DFT results

## CaAgSb (Pnma), (210) face
the study of adsorption in HSE06+D4 (starting from r2SCAN's structures) results
adsorption energy of O by HSE06+D4: 0.01 eV
adsorption energy of S by HSE06+D4: -0.94 eV
adsorption energy of O less that of S by HSE06+D4: 0.956 eV

## Ni2TiSi (P63/mmc)
r2SCAN results
density: 6.50 g/cm³
energy above competing phases: 43 meV/atom
cohesive energy: 5.37 eV/atom
states at Fermi level: 0.74 per eV per atom

## ScInS3 (I41/amd), neutral In vacancy
r2SCAN+rVV10 results
change of the net moment by a vacancy: 1 μB

## Fe3Sn (Pmmn)
r2SCAN results
volume: 14.2 Å³ per atom
measured: Fe3Sn (P63/mmc): volume 13.98 Å³/atom (diffraction)

## Nd2PdTe3 (Pnma)
HSE06 results
remark: 4f levels left out
calculated least direct gap: 0.58 eV
calculated band gap with spin-orbit coupling: 0.53 eV

## PbC2O4 (C2/c)
a fit to the RPA's screening (on r2SCAN's bands) results
inverse range of the screening: 1.34 Å⁻¹

## Y31ZrAg32 (Im-3m)
r2SCAN results
volume: 23.7 Å³ per atom

## CsGaS2-mC16
HSE06 results
calculated least direct gap: 4.44 eV

## In3SbO7 (Pnma), no spin
HSE06 results
calculated band gap: 2.58 eV

## Sr2CaTi3O9 (P4/mmm)
r2SCAN+rVV10, without spin-orbit coupling, over all directions results
mean electron mass: 0.68 electron masses

## cubic CaSiO3 perovskite
HSE06 results
volume: 9.1 Å³ per atom
measured: CaSiO3 (P-1): volume 13.36 Å³/atom (diffraction)

## Rb7Na4PbCe4F24 (P2)
r2SCAN+U results
remark: the magnetic order is undecided
largest atomic moment: 0.93 μB
magnetisation: 0.05 T
lead of parallel spins over the best other order: 0.0 meV per magnetic atom

## In2GeTe4 (I-4)
HSEsol results
calculated least direct gap: 1.69 eV
density: 5.43 g/cm³
energy above competing phases: 106 meV/atom

## Ba5Rh14B10 (Fmmm), (115) face
the study of adsorption in HSE06+D4 (starting from r2SCAN's structures) results
adsorption energy of CO by HSE06+D4: -2.50 eV

## ZnBeO2 (I-42d)
r2SCAN results
energy of formation: -2.26 eV per atom

## ordered In0.5Ga0.5N (Pna21)
HSE06 results
calculated band gap: 1.76 eV
measured: In0.5Ga0.5N (alloy, wurtzite, P63mc): band gap 1.75 eV (film, 295 K, optical absorption)

## SrWO4 (P4/nbm)
r2SCAN results
bulk modulus: 72 GPa
measured: SrWO4 (I41/a): bulk modulus 64 GPa

## Li4Hf3S8 (R-3m), (0001) surface
band alignment in G0W0 (on r2SCAN's bands) results
ionisation energy by G0W0 at the most stable face: 5.51 eV
electron affinity by G0W0: 2.84 eV

## Ta3O6N (Cm)
r2SCAN+rVV10 results
density: 7.92 g/cm³
energy above competing phases: 35 meV/atom
cohesive energy: 7.48 eV/atom

## MgGa2SnN4 (I-42m), (110) surface
r2SCAN+rVV10 results
remark: from the mean of two faces 1.2 eV apart
semilocal electron affinity: 4.18 eV
semilocal ionisation energy: 5.83 eV

## MgGaH5 (Pnma)
HSE06 results
calculated least direct gap: 4.90 eV
calculated band gap with spin-orbit coupling: 4.85 eV

## RbC4O3N2H4Br (P21/c)
r2SCAN results
bulk modulus: 14 GPa

## HfAsSe (Immm), (011) surface
r2SCAN+rVV10 results
work function: 5.05 eV

## La2C (Fd-3m)
r2SCAN results
volume: 27.5 Å³ per atom